Calculated properties

| Crystal | Symmetry | Case | Theory | Remark | Result | expt. |
|---|---|---|---|---|---|---|
| CoO6Pt3 | No. 65 | at 4 GPa | HSE06 | not the ground state | lattice constant a 7.017 Å; lattice constant b 9.849 Å; lattice constant c 3.138 Å; density 11.33 g/cm³; mean distance to the nearest neighbour 1.994 Å; shortest distance from O to its first shell of neighbours 1.956 Å | - |
| MgPb4Se4Te | No. 87 | using the Pb4CdTeSe4 cell parameters | HSE06 | - | theoretical smallest direct gap 1.589 eV | - |
| alpha-hexacelsian (barium aluminosilicate) | - | - | r²SCAN+rVV10 | - | volume 14.5 Å³/atom | BaAl2Si2O8 (P21/c): volume = 14.31 Å³/atom (diffraction) |
| O8Sr6Zr | No. 225 | - | r²SCAN | - | mean electron mass 0.53 m_e | - |
| CuHfRuSi2 | No. 119 | ε_biax = +0.75% in the (001) plane | r²SCAN | - | density of states within about 0.2 eV of the Fermi level 0.618 states/eV per atom; energy relative to the unstrained cell 1.154 meV/atom; mean in-plane stress, positive in tension 1.728 GPa | - |
| Mg2AuGaS4 | I-42m | - | PET-MAD-S 1.6 (machine-learned potential) | - | volume 21.9 Å³/atom | - |
| CuIr2Y2 | No. 71 | - | HSE06 | - | density of states within about 0.2 eV of the Fermi level 0.415 states/eV per atom; shear modulus (Hill average) 39.48 GPa; Young's modulus (Hill average) 107.2 GPa; Poisson's ratio (Hill average) 0.358; longitudinal speed of sound in a polycrystal 4.093 km/s; transverse speed of sound in a polycrystal 1.926 km/s | - |
| CsKBaMnBr6 | P3m1 | - | PBEsol | - | energy of formation -1.68 eV/atom | - |